Computed values

[PBE] rhombohedral SrSnN2 (space group No. 166): atomic volume = 14.8 A^3/atom
[r2SCAN] trigonal Cs2LiLaBi2 (space group No. 156): formation energy = -0.72 eV per atom
[r2SCAN] tetragonal KLiMnSe2 (space group No. 119): total magnetic moment per atom = 0.00 μB per atom
[an optimally tuned hybrid (PBE-based, with a spin-orbit correction)] rhombohedral Rb2SrGe4 (space group No. 160): computed smallest vertical gap minus fundamental gap at the optimally tuned hybrid level = 0.16 eV
[HSE06] trigonal Mg2ZrC2 (space group No. 164): computed bandgap energy = 0.41 eV
[PBE] orthorhombic Rb4ZnCrSe4 (space group No. 67): crystal density = 3.82 g cm⁻³, decomposition energy ΔEd (compound minus competing phases) = 58 meV/atom, cohesive energy = 2.78 eV per atom
[PBE] Na3AgO2 (space group Ibam): crystal density = 3.81 g cm⁻³, decomposition energy ΔEd (compound minus competing phases) = -27 meV/atom, cohesive energy = 3.04 eV per atom
[r2SCAN+rVV10] RbBr3 (space group R-3m): total magnetic moment per atom = 0.00 μB per atom
[r2SCAN] ScNiAl (space group P4122): crystal density = 4.71 g cm⁻³, decomposition energy ΔEd (compound minus competing phases) = 11 meV/atom, cohesive energy = 4.72 eV per atom, DOS(EF) = 0.65 per eV per atom
[HSE06+D3] monoclinic Mg(SO3F)2·H2O (space group No. 13): atomic volume = 12.6 A^3/atom
[r2SCAN] tetragonal NaMn2N2 (space group No. 139): formation energy = -0.35 eV per atom
[r2SCAN] tetragonal CsAsTeO6 (space group No. 91): atomic volume = 13.4 A^3/atom
[r2SCAN] monoclinic KCrAs2Se7 (space group No. 5): total magnetic moment per atom = 0.00 μB per atom
[r2SCAN] orthorhombic GaIrO4 (space group No. 65), spin-restricted: crystal density = 8.69 g cm⁻³, cohesive energy = 4.86 eV per atom, DOS(EF) = 0.427 per eV per atom
[r2SCAN+rVV10] monoclinic RbAuBr3Cl (space group No. 7): atomic volume = 31.2 A^3/atom
[r2SCAN] tetragonal Ag2HgSnTe4 (space group No. 121): atomic volume = 34.0 A^3/atom
[r2SCAN] cubic FeZnSb (space group No. 216): formation energy = 0.12 eV per atom
[r2SCAN+rVV10] trigonal zinc(II) bromide (space group No. 152): atomic volume = 28.7 A^3/atom [experimental value: ZnBr2 (I41/acd): volume = 29.42 Å³/atom (diffraction)]
[r2SCAN] orthorhombic K2AgCuO4 (space group No. 71): crystal density = 3.60 g cm⁻³, decomposition energy ΔEd (compound minus competing phases) = 33 meV/atom, cohesive energy = 3.42 eV per atom
[r2SCAN+rVV10] orthorhombic Li5GeN3 (space group No. 59): formation energy = -0.63 eV per atom
[PBEsol] monoclinic MnSn2F6 (space group No. 14): atomic volume = 18.0 A^3/atom
[r2SCAN] rhombohedral LuInN2 (space group No. 166), gap: HSE06, wavelength: 589, thickness: 500: computed Kane parameter Ep for the transition across the lowest direct bandgap = 3.95 eV
[PBE] BaSnS2 (space group P21/c): total magnetic moment per atom = 0.00 μB per atom
[r2SCAN+U] monoclinic ordered Na0.75Li1.25FeO3 (space group No. 12): total magnetic moment per atom = 0.00 μB per atom
[r2SCAN+rVV10] tetragonal Fr2Rb2OBr2 (space group No. 139): atomic volume = 38.6 A^3/atom
[r2SCAN] monoclinic aluminium orthovanadate (space group No. 14): crystal density = 2.40 g cm⁻³, decomposition energy ΔEd (compound minus competing phases) = 35 meV/atom, cohesive energy = 6.09 eV per atom
[PBE] rhombohedral Cs2BaEuI6 (space group No. 146): maximum local moment m_max = 6.92 Bohr magnetons, net magnetization = 0.15 T, FM stabilisation energy against the most favourable competing order = 0.0 meV per magnetic atom
[r2SCAN+U+rVV10] CrF2 (space group I41/a): crystal density = 3.76 g cm⁻³, decomposition energy ΔEd (compound minus competing phases) = 64 meV/atom [experimental value: CrF2 (monoclinic, P21/c): density = 3.79 g/cm³]
[r2SCAN] triclinic KB2PO6 (space group No. 1): crystal density = 3.00 g cm⁻³, decomposition energy ΔEd (compound minus competing phases) = 33 meV/atom, cohesive energy = 5.85 eV per atom
[optB86b-vdW] orthorhombic lithium rhenate(VII) (space group No. 63): atomic volume = 13.3 A^3/atom [experimental value: LiReO4 (P-1): volume = 14.47 Å³/atom (diffraction)]
[r2SCAN] tetragonal UPt2In7 (space group No. 139): maximum local moment m_max = 2.60 Bohr magnetons, net magnetization = 0.00 T, magnitude of the spin polarisation P at the Fermi energy = 0.0 %, FM stabilisation energy against the most favourable competing order = -32 meV per magnetic atom
[HSE06] orthorhombic LaAsS (space group No. 62): computed bandgap energy = 0.00 eV